DFT results

Q: What does PBE+D3(BJ) give for NaZn2Ge2 (I4/mmm) (+1% uniaxial strain along [001])?
A: The density of states within about 0.2 eV of the Fermi level is 0.192 states/eV per atom, the energy relative to the unstrained cell is 0.484 meV/atom and the uniaxial stress, positive in tension is 1.066 GPa.

Task: estimate the r2SCAN meta-GGA result for CaTiO2Te (P3m1).
Answer: density of states within about 0.2 eV of the Fermi level 0.184 states/eV per atom

Q: What does DFT (PBEsol) give for BiCuSe2 (R-3m, No. 166)?
A: The density of states within about 0.2 eV of the Fermi level is 0.161 states/eV per atom and the mean Fermi velocity is 4.798 10⁵ m/s.

Task: estimate the WC result for TiWCN (R3m) (at 6 GPa).
Answer: density of states within about 0.2 eV of the Fermi level 0.332 states/eV per atom and mean Fermi velocity 6.346 10⁵ m/s

Task: estimate the DFT-LDA result for InAlSb2 (Amm2).
Answer: density of states within about 0.2 eV of the Fermi level 0.462 states/eV per atom

Q: What does DFT (PBEsol) give for Ni5IrFeMn (Pmm2, No. 25)?
A: The density of states within about 0.2 eV of the Fermi level is 1.044 states/eV per atom, the spin polarisation near the Fermi level is 7.01 % and the largest spin moment on one atom is 2.942 μB.

Task: estimate the PW91 result for Al3Cu2Ru5 (P2/m, No. 10) (at p = 20 GPa).
Answer: density of states within about 0.2 eV of the Fermi level 0.971 states/eV per atom

Task: estimate the optB86b-vdW result for Ir6WNb (P-6m2, No. 187) (ε_[0001] = +1%, uniaxial).
Answer: density of states within about 0.2 eV of the Fermi level 0.465 states/eV per atom

Q: What does optB88-vdW give for SiGe2C (P-4m2, No. 115) (ε_[100] = +1.5%, uniaxial)?
A: The density of states within about 0.2 eV of the Fermi level is 0.063 states/eV per atom, the energy relative to the unstrained cell is 2.010 meV/atom and the uniaxial stress, positive in tension is 2.454 GPa.

Task: estimate the DFT-LDA result for Al2CoIr (Fm-3m, No. 225).
Answer: density of states within about 0.2 eV of the Fermi level 0.397 states/eV per atom and mean Fermi velocity 3.643 10⁵ m/s

Q: What does DFT (PBE) give for ZnCu3Mg2 (R-3m, No. 166)?
A: The density of states within about 0.2 eV of the Fermi level is 0.403 states/eV per atom.

Q: What does DFT (PBEsol) give for AuTe2Cl (Cmcm, No. 63) (at p = 1.5 GPa) (remark: doubtful)?
A: The density of states within about 0.2 eV of the Fermi level is 0.088 states/eV per atom.

Task: estimate the DFT (PBEsol) result for Heusler Ni2MnGe (at p = 2.5 GPa).
Answer: density of states within about 0.2 eV of the Fermi level 0.673 states/eV per atom, mean Fermi velocity 3.973 10⁵ m/s, spin polarisation near the Fermi level -25.75 % and largest spin moment on one atom 3.176 μB

Task: estimate the DFT (PBE) result for rock-salt hafnium nitride.
Answer: density of states within about 0.2 eV of the Fermi level 0.314 states/eV per atom, mean Fermi velocity 10.63 10⁵ m/s, shear modulus (Hill average) 158.2 GPa, Young's modulus (Hill average) 397.5 GPa, elastic constant C11 595.4 GPa and elastic constant C12 110.5 GPa
Experiment gives HfN (Fm-3m) a shear modulus of 174 GPa (rock salt), a Young's modulus of 411 GPa (rock salt), a C11 of 679 GPa (rock salt) and a C12 of 119 GPa (295 K, neutron scattering).

Q: What does LAK give for Au8S (F-43m) (at 2 GPa)?
A: The density of states within about 0.2 eV of the Fermi level is 0.116 states/eV per atom.

Q: What does DFT (PBEsol) give for B2 nickel monoaluminide?
A: The density of states within about 0.2 eV of the Fermi level is 0.413 states/eV per atom and the mean Fermi velocity is 7.356 10⁵ m/s.